[r2SCAN] calcium ferrite-type CaAl2O4 (Pnma): magnetic moment per atom = 0.00 μB/atom
[HSE06] Hg3BeS4 (I-42m): magnetic moment per atom = 0.00 μB/atom
[r2SCANh] tetragonal AlZn2CuTe4 (I-42m): magnetic moment per atom = 0.00 μB/atom
[r2SCAN+rVV10] monoclinic ZrCu2Sr2Se5 (C2/m): magnetic moment per atom = 0.00 μB/atom
[r2SCAN+rVV10] trigonal Na2ZrO6H6 (P-3): magnetic moment per atom = 0.00 μB/atom
[PBE0] trigonal lithium hexafluoroplumbate(IV) (P-31m): magnetic moment per atom = 0.00 μB/atom
[r2SCAN] rhombohedral Ni2Fe3 (R-3m): magnetic moment per atom = 2.04 μB/atom [observed: Fe0.6Ni0.4 (alloy, Fm-3m): saturation moment per atom = 1.673 μB (5 K, SQUID magnetometry)]
[r2SCAN] monoclinic Zn6Mo (C2/m): magnetic moment per atom = 0.15 μB/atom
[r2SCAN] monoclinic CoTa2Si2 (C2/m): magnetic moment per atom = 0.00 μB/atom
[r2SCAN] rhombohedral In6CoO12 (R-3): magnetic moment per atom = 0.16 μB/atom
[r2SCAN+rVV10] orthorhombic AlKSb4 (Pnma): magnetic moment per atom = 0.00 μB/atom
[r2SCAN+rVV10] Cs3Bi (Fm-3m): magnetic moment per atom = 0.00 μB/atom
[HSE06] cubic VCu3S4 (P-43m): magnetic moment per atom = 0.00 μB/atom
[r2SCAN] monoclinic gadolinium orthoniobate (C2/c): magnetic moment per atom = 0.00 μB/atom
[r2SCAN+rVV10] tetragonal SnAl4Sb2Te (I-42m): magnetic moment per atom = 0.00 μB/atom
[r2SCAN] rhombohedral In4CdP4S (R3m): magnetic moment per atom = 0.00 μB/atom